{"formula": "cubic Ca6SnPbNF", "sg": "#216", "xc": "DFT-LDA", "volume [Å³ per atom]": 22.0}
{"formula": "orthorhombic W2Mo", "sg": "#65", "xc": "MACE-MPA-0 (machine-learned potential)", "volume [Å³ per atom]": 15.9}
{"formula": "tetragonal Si5C", "sg": "#119", "case": "+2.25% biaxial strain in the (001) plane", "xc": "GFN1-xTB (tight binding)", "volume [Å³ per atom]": 18.3}
{"formula": "trigonal Tl2ZrF6", "sg": "#164", "case": "+2% biaxial strain in the (0001) plane", "xc": "vdW-DF2", "volume [Å³ per atom]": 18.4}
{"formula": "tetragonal Fe2Al", "sg": "#139", "xc": "GGA-PBEsol", "volume [Å³ per atom]": 11.6}
{"formula": "monoclinic Mg4Pd6SbAs", "sg": "#12", "xc": "r²SCAN", "volume [Å³ per atom]": 16.1}
{"formula": "hexagonal Cs3AgTe", "sg": "#176", "case": "-1.5% uniaxial strain along [0001]", "xc": "DFT-LDA", "volume [Å³ per atom]": 43.2}
{"formula": "L12 Ni3Ge", "sg": "#221", "xc": "LAK", "volume [Å³ per atom]": 11.6}
{"formula": "tetragonal Rb2TiCl4Br2", "sg": "#139", "case": "+1.6% biaxial strain in the (001) plane", "xc": "PET-OMat-S+D3(BJ) (machine-learned potential)", "volume [Å³ per atom]": 29.3}
{"formula": "Sr2Ca4TeSe5", "sg": "C2/m", "xc": "r²SCAN", "volume [Å³ per atom]": 28.7}
{"formula": "orthorhombic aluminum tetraoxycarbide", "sg": "#36", "case": "+1% uniaxial strain along [010]", "xc": "r2SCAN+D3(BJ)-ATM", "volume [Å³ per atom]": 12.4, "experiment": "unstrained Al4CO4 (Cmc21): volume 12.46 Å³/atom (diffraction)"}
{"formula": "monoclinic Ga2AsSb", "sg": "#8", "case": "+3% uniaxial strain along [100]", "xc": "DFT-LDA", "volume [Å³ per atom]": 25.4}